First-principles data

At the PBE0 level, In$_{2}$Al$_{4}$P$_{3}$As$_{3}$ (P3m1, trigonal) (under biaxial strain of -2% in the (0001) plane) shows a theoretical direct band gap of 2.342 eV.

At the DSH level, vacancy-ordered double perovskite Rb$_{2}$SnCl$_{6}$ shows a theoretical direct band gap of 5.775 eV. Experimentally, it has an optical gap of 4.42 eV (powder, diffuse reflectance).

At the PBEsol0 level, ScIn2N3 (P-3m1) (-2.25% biaxial strain in the (0001) plane) shows a theoretical direct band gap of 2.957 eV.

According to DFT (PBEsol), the magnesium mercury zinc sulfide Mg$_{2}$HgZnS$_{4}$ (P3m1, trigonal) has a theoretical direct band gap of 1.108 eV.